First-principles data

ordered Sn0.75Ge0.25O2 [#10] was studied in DFT-PBEsol (remark: doubtful), where its calculated band-gap energy equals 0.87 eV. Within DFT-PBEsol, a neutral vacancy on the Ga sublattice in InGaO3 II (30-atom cell, μi = μi(pure element)) is found to have an energy of formation of 9.66 eV. Within DFT-PBE, ordered CoAl0.25Ga0.75 [#229] is found to have a mass density of 8.256 g/cc, an average nearest-neighbor distance ⟨dNN⟩ of 2.489 Å, a unit-cell edge length a of 5.747 Å, an average bond length from Ga to its 8 closest atoms of 2.489 Å and an average bond length from Al to its 8 closest atoms of 2.489 Å. An Au-on-Pt substitution (11-fold site) in Pt2Si [#157] (on 1 of 18 sublattice sites) was studied in DFT-PBEsol, where its unit-cell edge length a equals 6.469 Å, its c-axis lattice parameter equals 3.580 Å, its average distance from the dopant site to its 11 nearest neighbors equals 2.813 Å and its ΔV_atom/V_atom equals 0.590 %. Within r2SCAN+D3(BJ), a sheet of ordered W0.5Mo0.5S1.25Se0.75 [#8] (1L nanosheet) is found to have a calculated minimum direct band gap of 1.776 eV. β-Ge3N4 was studied in DFT-PBE, where its average volume per atom equals 12.9 Å^3/atom. A sheet of HfPtS4 [#10] (2-layer) was studied in DFT (LDA) (remark: doubtful: the cells may differ in a second way, such as a distortion that only some of them made, so their differences needn't come from the stated change), where its IP equals 6.30 eV. Within rev-vdW-DF2, a sheet of orthorhombic GeSe (2-layer) is found to have an IP of 4.73 eV. Measurements on GeSe (orthorhombic (GeS-type, Pnma)) find an ionisation energy of 5.47 eV (photoemission). A sheet of HfPt3Se4Te4 [#156] (1L nanosheet) was studied in rev-vdW-DF2, where its hole effective mass (harmonic mean over directions) equals 0.415 m_0. vacancy-ordered double perovskite Cs2TeCl6 [Fm-3m] was studied in DFT-PBE, where its calculated minimum direct band gap equals 2.808 eV. a (10-11)-oriented ScInO3 surface [#148] (thickness t = 13.2 Å) was studied in DFT-HSE06, where its calculated band-gap energy equals 3.97 eV. Within DFT (LDA), a neutral Se interstitial in orthorhombic SiSe2 [#72] (+1.5% biaxial strain in the (100) plane, 36-atom supercell) is found to have a calculated maximum gap around the Fermi energy of 1.493 eV and a calculated HOMO-LUMO energy gap ΔEHL of 1.493 eV. As measured, undoped SiSe2 (phase not stated) has a band gap of 2.4 eV. Within PBEsol+SOC, a (111) film of PdCd3 (slab thickness of about 7 Å) is found to have an electronic DOS in a window of about ±0.2 eV centered on the Fermi energy of 0.446 states/eV per atom. a (11-20)-oriented RbLiO surface [#194] (thickness t = 3.4 Å) was studied in DFT (LDA), where its average nearest-neighbor distance ⟨dNN⟩ equals 2.003 Å, its z_max − z_min of the slab's atomic positions equals 4.510 Å and its minimum nearest-neighbour distance equals 1.748 Å. Within HSE06@PBE, a sheet of HfSSe [#156] (2-layer) is found to have a conduction band minimum below the vacuum level of 4.67 eV. A Cl-on-S substitution (next to 3 Mo) in TaMoS2Se2 [#156] (12.5% Cl-doped, under -1.5% (0001) epitaxial strain) was studied in optB86b-vdW (remark: doubtful: the average over energy may be far from the value at the Fermi level itself, and can even change the other way), where its electronic DOS in a window of about ±0.4 eV centered on the Fermi energy equals 0.441 states/eV per atom.